monoclinic ordered Ge0.5Si0.5O2 (#14), +2% uniaxial strain along [001], other dimensions held by HSE06@PBE => theoretical VBM–CBM gap 4.3 eV
tetragonal HfO2 (#137), at 15 GPa by MACE-MPA-0+D3(BJ) (machine-learned potential) => average volume per atom 10 Å³/atom [observed: HfO2 (P21/c) at ambient pressure: volume = 11.53 Å³/atom (diffraction)]
orthorhombic GaAl5P6 (#25) by DFT (PBEsol) => lowest q = 0 optical phonon frequency ν_opt (minus sign if imaginary) 80.11 cm⁻¹, relative permittivity εr (electronic contribution, averaged over directions) 8.688, directionally averaged long-wavelength refractive index 2.948
BaCuF4 (Cmc21), -2% uniaxial strain along [001] by PET-OMAD-S (machine-learned potential) => E(ε) − E(0) 1.077 meV/atom, uniaxial stress σ (positive in tension) -1.258 GPa